Computed values

Q: What does r²SCAN give for tetragonal La-Zn-Ga compound La3Zn2Ga (No. 123)?
A: The volume is 26.6 Å³ per atom.

Q: What does r²SCAN give for tetragonal Ni-Pt-Zn compound NiPt3Zn4 (No. 139)?
A: The volume is 13.6 Å³ per atom.

Task: estimate the r²SCAN+rVV10 result for frolovite (calcium tetrahydroxyborate).
Answer: volume 7.5 Å³ per atom

Q: What does r²SCAN+rVV10 give for C15H18N2O4S (P-1)?
A: The volume is 9.1 Å³ per atom.

Task: estimate the r²SCAN result for monoclinic Pd-Cu-Sn compound Pd4CuSn (No. 12).
Answer: volume 15.2 Å³ per atom

Q: What does r²SCAN give for rhombohedral Li7Cu2N3 (lithium copper nitride) (No. 166)?
A: The volume is 10.7 Å³ per atom.

Q: What does r²SCAN give for rhombohedral Ca-Zn-Al compound Ca2Zn12Al5 (No. 166)?
A: The volume is 16.4 Å³ per atom.

Task: estimate the r²SCAN+U result for monoclinic Mn2Na2Si2O7 (No. 14).
Answer: volume 12.8 Å³ per atom
Measurements on it find a volume of 12.86 Å³/atom (diffraction).

Task: estimate the r²SCAN result for monoclinic Sr-Pd-Au compound SrPdAu (No. 12).
Answer: volume 23.4 Å³ per atom

Task: estimate the r²SCAN result for Sr2(Se2O5)(SeO3) (P-1).
Answer: volume 17.0 Å³ per atom

Task: estimate the r²SCAN+U result for orthorhombic K2Fe2S3O12 (No. 19).
Answer: volume 13.2 Å³ per atom
In the lab, K2Fe2S3O12 (P213) shows a volume of 13.18 Å³/atom (293 K, diffraction).

Q: What does r²SCAN+U give for monoclinic Li2CuCoF6 (lithium copper cobalt fluoride) (No. 14)?
A: The volume is 10.2 Å³ per atom.

Q: What does r²SCAN give for Fe3IrPt2 (P4/mmm)?
A: The volume is 13.7 Å³ per atom.

Task: estimate the r²SCAN+U result for orthorhombic FeCm3O6 (No. 36).
Answer: volume 14.6 Å³ per atom

Task: estimate the r²SCAN result for ZrPdP (Pnma).
Answer: volume 15.9 Å³ per atom

Task: estimate the r²SCAN result for In2GeF6 (P-3m1).
Answer: volume 15.9 Å³ per atom

Q: What does r²SCAN+rVV10 give for orthorhombic Ra2MgSb2 (radium magnesium antimonide) (No. 72)?
A: The volume is 39.9 Å³ per atom.

Task: estimate the r²SCAN result for Y2Ti2GeSi (P4mm).
Answer: volume 20.9 Å³ per atom

Task: estimate the r²SCAN result for tetragonal La-Mg-In compound LaMgIn2 (No. 123).
Answer: volume 26.8 Å³ per atom

Q: What does r²SCAN give for rhombohedral La2Pd6Si (lanthanum palladium silicide) (No. 166)?
A: The volume is 18.7 Å³ per atom.

Task: estimate the r²SCAN result for monoclinic GaGdRb2Si4O12 (No. 15).
Answer: volume 15.4 Å³ per atom
Measurements on GaGdRb2Si4O12 (C2/c) find a volume of 15.41 Å³/atom (293 K, diffraction).

Task: estimate the r²SCAN result for monoclinic RaYbAgS3 (radium ytterbium silver sulfide) (No. 12).
Answer: volume 25.2 Å³ per atom

Task: estimate the r²SCAN result for monoclinic Ti6C5F (No. 12).
Answer: volume 10.4 Å³ per atom

Q: What does r²SCAN+U give for tetragonal PuCe2O4Te (No. 123)?
A: The volume is 18.2 Å³ per atom.

Task: estimate the r²SCAN result for MgFe2P2 (I4/mmm).
Answer: volume 12.9 Å³ per atom

Task: estimate the r²SCAN+rVV10 result for triclinic Ga2HgTeSe3 (No. 1).
Answer: volume 27.1 Å³ per atom

Q: What does r²SCAN give for orthorhombic SrMgZn2F8 (strontium magnesium zinc fluoride) (No. 65)?
A: The volume is 13.0 Å³ per atom.

Q: What does r²SCAN give for Ni2PtSe4 (Fd-3m)?
A: The volume is 18.6 Å³ per atom.

Q: What does r²SCAN give for NaLaTi2O6 (R3)?
A: The volume is 11.6 Å³ per atom.

Task: estimate the r²SCAN+rVV10 result for Rb3Cu2Br5Cl2 (I4/mmm).
Answer: volume 28.2 Å³ per atom

Q: What does r²SCAN+rVV10 give for trigonal Ba6PtN (barium platinum nitride) (No. 162)?
A: The volume is 49.2 Å³ per atom.

Task: estimate the r²SCAN result for AcZnAl3 (I4mm).
Answer: volume 21.6 Å³ per atom